First-principles data

In the lab, ZnSe (F-43m) shows a hole mass of 0.6 m_e (zincblende, 300 K). PBE+D3(BJ) gives zinc-blende ZnSe (F-43m) a direction-averaged hole mass m_h (harmonic mean) of 0.227 m0.
PBE gives Al2PSb (P-4m2) (at 4 GPa) a direction-averaged hole mass m_h (harmonic mean) of 0.252 m0.
PBEsol predicts that ordered In0.5Al0.5P (P-4m2) (biaxially strained by +0.8% in the (100) plane) has a direction-averaged hole mass m_h (harmonic mean) of 0.242 m0, a G_H of 38.05 GPa, a Young's modulus (Voigt–Reuss–Hill average) of 97.24 GPa, a ΔE vs. the undeformed cell of 1.342 meV/atom and a mean in-plane stress (negative in compression) of 1.179 GPa.
PBE gives calcium cyanamide (R-3m) a direction-averaged hole mass m_h (harmonic mean) of 0.863 m0.
PBEsol predicts that Al2GaP2As (P3m1) (in the InAl2P2As lattice) has a direction-averaged hole mass m_h (harmonic mean) of 0.181 m0.
PBE+D3(BJ) gives sodium chloride a direction-averaged hole mass m_h (harmonic mean) of 1.287 m0.
PBE+D3(BJ) gives aluminum nitride (biaxially strained by +1% in the (10-10) plane) a direction-averaged hole mass m_h (harmonic mean) of 0.661 m0, a ΔE vs. the undeformed cell of 2.556 meV/atom and a mean in-plane stress (negative in compression) of 3.907 GPa.
PBEsol+D3(BJ) gives ordered In0.5Al0.5N (P3m1) a direction-averaged hole mass m_h (harmonic mean) of 0.400 m0.
WC gives SrCaMg4Sb4 (C2/m) a direction-averaged hole mass m_h (harmonic mean) of 0.216 m0.
Measurements on unstrained ZnS (P63mc) find a hole mass of 1.4 m_e (along c, top). PBEsol predicts that wurtzite ZnS (P63mc) (-1% uniaxial strain along [0001]) has a direction-averaged hole mass m_h (harmonic mean) of 0.402 m0, a ΔE vs. the undeformed cell of 0.842 meV/atom and a uniaxial tensile stress (negative in compression) of -1.244 GPa.
PBEsol predicts that rock-salt calcium sulfide (biaxially strained by +0.75% in the (001) plane) has a direction-averaged hole mass m_h (harmonic mean) of 0.477 m0, a G_H of 40.95 GPa, a Young's modulus (Voigt–Reuss–Hill average) of 99.65 GPa, a ΔE vs. the undeformed cell of 1.153 meV/atom and a mean in-plane stress (negative in compression) of 1.101 GPa.
PBEsol predicts that antifluorite Na2S (Fm-3m) (at 8 GPa) (remark: doubtful) has a direction-averaged hole mass m_h (harmonic mean) of 0.950 m0.
rVV10 gives zinc-blende AlAs (F-43m) (at 0.5 GPa) a direction-averaged hole mass m_h (harmonic mean) of 0.212 m0.
When GaP (F-43m) is measured, the hole mass is 0.5 m_e (zincblende, 300 K). LDA gives gallium phosphide a direction-averaged hole mass m_h (harmonic mean) of 0.197 m0.
PBEsol predicts that hexagonal lithium phosphide (P63/mmc) (biaxially strained by +1.5% in the (11-20) plane) has a direction-averaged hole mass m_h (harmonic mean) of 0.592 m0, a G_H of 33.11 GPa, a Young's modulus (Voigt–Reuss–Hill average) of 76.56 GPa, a ΔE vs. the undeformed cell of 2.017 meV/atom and a mean in-plane stress (negative in compression) of 1.445 GPa.
PBE predicts that rock-salt strontium sulfide has a direction-averaged hole mass m_h (harmonic mean) of 0.522 m0.
r2SCAN+D3(BJ) gives germanium carbide (R-3m) a direction-averaged hole mass m_h (harmonic mean) of 0.291 m0.
PBEsol predicts that antifluorite Rb2Se (Fm-3m) (-2.25% biaxial strain in the (001) plane, other dimensions held) (remark: doubtful) has a direction-averaged hole mass m_h (harmonic mean) of 2.149 m0.
PBEsol+D3 predicts that rock-salt CaSe (Fm-3m) has a direction-averaged hole mass m_h (harmonic mean) of 0.366 m0.
r2SCAN predicts that Ba2PCl (R-3m) (remark: doubtful) has a direction-averaged hole mass m_h (harmonic mean) of 1.701 m0.
PBEsol gives BAlN2 (R3m) (remark: doubtful) a direction-averaged hole mass m_h (harmonic mean) of 0.692 m0.
PBEsol gives β-lithium nitride a direction-averaged hole mass m_h (harmonic mean) of 1.150 m0, a G_H of 48.50 GPa, a Young's modulus (Voigt–Reuss–Hill average) of 118.1 GPa, an elastic constant C11 of 135.1 GPa and an elastic constant C12 of 53.12 GPa.
PBE predicts that ScYGaN3 (P3m1) has a direction-averaged hole mass m_h (harmonic mean) of 0.628 m0.
GFN1-xTB (tight binding) predicts that cubic boron arsenide (biaxially strained by +1.2% in the (001) plane) has a direction-averaged hole mass m_h (harmonic mean) of 0.197 m0, a ΔE vs. the undeformed cell of 3.724 meV/atom and a mean in-plane stress (negative in compression) of 3.712 GPa.